Q: What does MACE-MPA-0 (machine-learned potential) give for Ta$_{2}$ZrTiO$_{8}$ (#25) (remark: without LO-TO splitting)?
A: The highest zone-center phonon frequency is 630 cm-1.

Task: estimate the PBEsol result for NbN (Fm-3m).
Answer: density of states within about 0.2 eV of the Fermi level 0.433 states/eV per atom, mean Fermi velocity 9.002 10⁵ m/s, shear modulus (Hill average) 136.9 GPa, Young's modulus (Hill average) 361.7 GPa, elastic constant C11 716.2 GPa and elastic constant C12 146.4 GPa
Experiment gives it a shear modulus of 165 GPa (Voigt average of elastic constants measured by neutron scattering), a Young's modulus of 360 GPa (cubic, 298 K), a C11 of 608 GPa (295 K, neutron scattering) and a C12 of 134 GPa (295 K, neutron scattering).

Task: estimate the LDA result for RuGe (Pm-3m).
Answer: volume 13.2 Å³/atom

Task: estimate the PBE result for InGa$_{3}$Al$_{2}$N$_{6}$ (#156) ((0001)-plane biaxial strain: +1.2%).
Answer: calculated smallest direct gap 0.944 eV

Q: What does r2SCAN give for YSc$_{2}$Al$_{3}$N$_{6}$ (#12) ((001)-plane biaxial strain: +2%)?
A: The mean electron effective mass is 0.40 m_e.

Task: estimate the LDA result for CGeSi$_{10}$ (#8).
Answer: calculated band gap 0.00 eV

Q: What does PBE give for Pt2Si (P63/mmc)?
A: The volume is 15.2 Å³/atom.
In the lab, Pt2Si (I4/mmm) shows a volume of 15.49 Å³/atom (diffraction).

Task: estimate the PBE result for H2 Hg1 O4 Sn1 (Pmc2_1) (remark: doubtful: it includes the strain energy of another functional's geometry).
Answer: formation energy -1.02 eV/atom

Q: What does PBEsol give for Ba2In2O5 (Ima2)?
A: The volume is 16.9 Å³/atom.
In experiments on it, the volume is 16.97 Å³/atom (diffraction).

Task: estimate the PBE result for K2NaCl3 (I4/mmm).
Answer: lattice constant a 4.382 Å, lattice constant c 18.32 Å, density 1.960 g/cm³, mean distance to the nearest neighbour 2.968 Å, shortest distance from Na to its first shell of neighbours 2.901 Å and longest distance from Na to its first shell of neighbours 3.098 Å

Task: estimate the PBE result for TiSnS$_{4}$ (#74) ([010] axis strained uniaxially by -0.5%).
Answer: energy relative to the unstrained cell 0.131 meV/atom and uniaxial stress, positive in tension -0.289 GPa

Task: estimate the PBEsol result for tetragonal barium titanate (#99) ((100)-plane biaxial strain: +1%).
Answer: energy relative to the unstrained cell 1.834 meV/atom and mean in-plane stress, positive in tension 2.254 GPa

Task: estimate the rigid-ion Morse (force field) result for MgZnO$_{2}$ (#156) ([0001] axis strained uniaxially by +3.6%).
Answer: volume 12.0 Å³/atom

Q: What does PBEsol give for Si$_{3}$Ge$_{5}$ (#215)?
A: The bulk modulus is 78 GPa.

Q: What does PBE give for HfZrTi$_{2}$Ir$_{4}$Si$_{4}$ (#6) (+1.5% shear, axes [100] and [010])?
A: The mean distance to the nearest neighbour is 2.523 Å, the shortest distance from Ir to its first shell of neighbours is 2.406 Å and the longest distance from Ir to its first shell of neighbours is 2.522 Å.

Task: estimate the PBEsol result for ScCrInC (P-6m2).
Answer: density 6.309 g/cm³, mean distance to the nearest neighbour 2.307 Å, lattice constant a 3.111 Å, lattice constant c 14.06 Å and mean distance from the Cr site to its 3 nearest neighbours 2.002 Å